We ran r²SCAN+rVV10 on the (010) facet of orthorhombic PuBi2 (space group Cmcm) and found that its specific surface energy is 0.84 J/m2.

When rhombohedral K4CdAs2 (space group R-3m) is calculated with HSE06+D3, the calculated electronic band gap is 1.36 eV.

When zeta-Ta4C3 (space group R-3m) is calculated with r²SCAN, the B_0 is 303 GPa.

When monoclinic Fe4Ti2O9 (space group Cc) is calculated with HSE06, on the structure from r²SCAN+U, of the electrons alone, at long wavelengths, the optical birefringence is 0.214 and the optical refractive index is 2.454.

We ran derived from AMSET without the carriers' screening of phonons (r²SCAN's bands fitted to HSE06's, with spin-orbit coupling), and from the phonons' Boltzmann equation (r²SCAN) on monoclinic LaGaSe2 (space group Pm) and found that its figure of merit zT at 600 K and optimal hole doping, with κ_l scaled from its 300 K value is 0.316.

When the (312) facet of tetragonal Fe6IrSi (space group P4/mmm) is calculated with r²SCAN, the specific surface energy is 2.43 J/m2.

When orthorhombic SrCd3O4 (space group Imm2) is calculated with r²SCAN, the B_0 is 103 GPa.

When C14 YMg2 (space group P63/mmc) is calculated with phonons alone in r²SCAN, at 300 K, the electron mean free path λ at 300 K (r2SCAN, with any SOC correction) is 4.2 nm and the intrinsic (phonon-limited) resistivity ρ at 300 K is 41.65 μΩ cm.

When CdSnP2 (I-42d) is measured, the band gap is 1.17 eV (chalcopyrite) and the density is 4.86 g/cm³ (chalcopyrite, from lattice constants). When chalcopyrite cadmium tin diphosphide is calculated with HSE06+D3, the calculated lowest direct bandgap is 1.38 eV, the density is 4.97 g/cm3 and the decomposition energy ΔE_d (compound minus competing phases) is -31 meV atom⁻¹.

When RbEr2CuS4 (space group Cmcm) is calculated with an optimally tuned hybrid (remark: 4f levels left out), the calculated electronic band gap is 2.63 eV.

We ran r²SCAN+rVV10 on monoclinic InGa2Sb3 (space group Cc) and found that its density is 5.65 g/cm3, its decomposition energy ΔE_d (compound minus competing phases) is 7 meV atom⁻¹ and its cohesion energy is 3.05 eV atom⁻¹.

Measurements on CaF2 (fluorite, Fm-3m) find a surface energy of 0.45 J/m² (controlled cleavage). We ran r²SCAN on the (011) surface of CaF2 (space group Pnma) and found that its specific surface energy is 0.66 J/m2.

We ran r²SCAN on the (10-1) facet of monoclinic Ga8O5(BO4)(BO3)3 (space group Cm) and found that its specific surface energy is 1.01 J/m2.

When monoclinic SrAg2MnV2O8 (space group C2/c) is calculated with r²SCAN+U (remark: the magnetic order is undecided), the net magnetic moment μ is 0.36 μB/atom.

We ran r²SCAN+rVV10 on the (11-23) surface of Hf2AuAl3 (space group R-3m) and found that its specific surface energy is 2.11 J/m2.

We ran r²SCANh on orthorhombic CaCd3O4 (space group Cmmm) and found that its net magnetic moment μ is 0.00 μB/atom.

We ran HSE06 on trigonal Na25Bi3O18 (space group P-3) and found that its calculated electronic band gap is 1.82 eV.

When TlMgPO4·6H2O (space group Pmn21) is calculated with an optimally tuned hybrid (PBE-based), the SR exact-exchange weight from optimal tuning is 33.1 % and the ⟨r²⟩ − ⟨r⟩² of the Wannier function used for tuning is 2.77 Å².

Measurements on Li2CO3 (C2/c) find a volume of 9.74 Å³/atom (diffraction). We ran HSE06 on zabuyelite (dilithium carbonate) (space group C2/c) and found that its cell volume per atom is 9.8 Å³/atom.

We ran r²SCAN on orthorhombic SrZn2O3 (space group Cmc21) and found that its high-frequency dielectric constant ε_∞ is 3.77, its lowest optical phonon frequency at Γ is 81 cm⁻¹ and its maximum zone-center phonon frequency with LO-TO splitting is 572 cm⁻¹.

We ran r²SCAN, for the best-conducting or the mean polarisation on tetragonal MnFe2Co3 (space group P4/mmm) (remark: above a zero of ε1 at 0.99 eV that is too damped to count) and found that its energy ħω_pl of the lowest plasma resonance (highest-conductivity or mean polarisation) is 8.99 eV.

When rhombohedral Pt3Te2 (space group R32) is calculated with r²SCAN+rVV10, with independent particles, the film k at 365 nm is 2.03 and the thin-film refractive index (n) at λ = 365 nm is 2.33.

We ran HSE06 on Mg2GeSiN4 (space group Pc) and found that its calculated electronic band gap is 4.89 eV.

We ran HSE06 on monoclinic Cu2ZnSiSe2S2 (space group C2) and found that its largest principal electron effective mass (HSE06) is 0.24 m_e, its min[E_CB2(k) − E_CB1(k)] for k near the CBM (HSE06) is 0.45 eV, its assured m*_DOS,e (HSE06) is 0.21 m_e and its minimum vertical separation between the two lowest conduction bands near the CBM (HSE06, up to 5 eV) is 0.45 eV.